DFT results

When coesite (silica) in C2/c, monoclinic is calculated with r²SCAN, the K$_0$ is 105 GPa. Measurements on it find a bulk modulus of 96 GPa (coesite (monoclinic), single crystal, X-ray diffraction P-V data).
We ran r²SCAN+rVV10 on In$_2$Te$_3$ (indium(III) telluride) in C2/m, monoclinic and found that its K$_0$ is 30 GPa.
We ran r²SCAN+U+rVV10 on WOI$_3$ in P4$_2$/mnm, tetragonal and found that its K$_0$ is 30 GPa.
We ran r²SCAN on NiB in I41/amd and found that its K$_0$ is 277 GPa.
When LaPdPt2Ga2 in P-3m1 is calculated with r²SCAN, the K$_0$ is 127 GPa.
We ran r²SCAN on SrPd$_2$GeSi in P4/nmm, tetragonal and found that its K$_0$ is 101 GPa.
We ran r²SCAN on TaPd$_4$Pt$_4$ in I4/mmm, tetragonal and found that its K$_0$ is 231 GPa.
When Fe$_2$Si (diiron silicide) in P4/mmm, tetragonal is calculated with r²SCAN, the K$_0$ is 229 GPa.
When SrCu$_2$GeSi in I4mm, tetragonal is calculated with r²SCAN, the K$_0$ is 86 GPa.
We ran r²SCAN on CsAl$_3$(Se$_2$O$_5$)$_3$(SeO$_3$)$_2$ in P-62c, hexagonal and found that its K$_0$ is 40 GPa.
We ran r²SCAN on Sc$_8$Cu$_2$Au in C2/m, monoclinic and found that its K$_0$ is 69 GPa.
When La$_8$Bi$_3$SbTe$_4$ in R-3m, rhombohedral is calculated with r²SCAN+rVV10, the K$_0$ is 57 GPa.